Simulation summary

According to an optimally tuned hybrid with spin-orbit coupling, BiCl3 (P21/c, no. 14) has a theoretical electronic band gap of 4.25 eV. At the hybrid DFT (HSE06) level, CsRbNaAs7 (P1) shows a theoretical electronic band gap of 1.85 eV. According to r²SCAN+U, CoVO3 (Cc, no. 9) has a theoretical electronic band gap of 0.82 eV. At the optB86b-vdW level, Ba2Hf2O5Cl2 (I4/mmm, no. 139) shows a theoretical electronic band gap of 4.11 eV. At the r²SCAN+U level, Pb2MnF6 (Fmm2) shows a theoretical electronic band gap of 2.92 eV. At the r²SCAN+rVV10 level, RbCuSc2Se4 (Cmcm, no. 63) shows a theoretical electronic band gap of 0.83 eV. According to DFT (r2SCAN), GdLuO3 (Pnma, no. 62) has a theoretical electronic band gap of 2.97 eV. According to r²SCANh, VO (P63/mmc, no. 194) has a theoretical electronic band gap of 3.06 eV. According to hybrid DFT (HSE06), delafossite SmCuO2 (remark: 4f levels left out) has a theoretical electronic band gap of 3.84 eV. At the DFT (PBEsol) level, K3Fe4S6 (C2/m, no. 12) shows a theoretical electronic band gap of 0.00 eV. According to hybrid DFT (HSE06), CsAs (P21/c, no. 14) has a theoretical electronic band gap of 1.20 eV. At the GW (G₀W₀@HSE06) level, NaBaBi (P-62m, no. 189) (start: HSE06) shows a theoretical electronic band gap of 1.30 eV. At the hybrid DFT (HSE06) level, CoCl2 (Fd-3m, no. 227) shows a theoretical electronic band gap of 3.84 eV. In experiments on CoCl2 (R-3m), the optical gap is 3.35 eV (single crystal, charge-transfer absorption edge). At the HSE06 with spin-orbit coupling level, RbBi2F7 (Cmm2, no. 35) shows a theoretical electronic band gap of 4.86 eV. At the DFT (r2SCAN) level, Fe9Co4Si3 (P-43m, no. 215) shows a theoretical electronic band gap of 0.00 eV. According to r²SCAN+rVV10, K2AgF6 (I4/mmm, no. 139) has a theoretical electronic band gap of 0.40 eV. According to DFT (r2SCAN), Y2Ru3Ge5 (Ibam) has a theoretical electronic band gap of 0.00 eV. At the DFT (r2SCAN) level, KNbBr6 (F-43m) shows a theoretical electronic band gap of 1.59 eV. According to DFT (PBE), LuTa2B4 (Immm) has a theoretical electronic band gap of 0.00 eV. At the DFT (r2SCAN) level, CaMgCu2As2 (P21/m, no. 11) shows a theoretical electronic band gap of 0.00 eV. According to DFT (r2SCAN), Mg2Zn5Te7 (I-4m2, no. 119) has a theoretical electronic band gap of 1.99 eV. At the DFT (r2SCAN) level, Ta3Co3B2P (P-6, no. 174) shows a theoretical electronic band gap of 0.00 eV. At the an optimally tuned hybrid level, K2MgH4 (I4/mmm, no. 139) shows a theoretical electronic band gap of 6.14 eV. At the r²SCAN+rVV10 level, Co2PtS3 (P63/mcm, no. 193) shows a theoretical electronic band gap of 0.00 eV.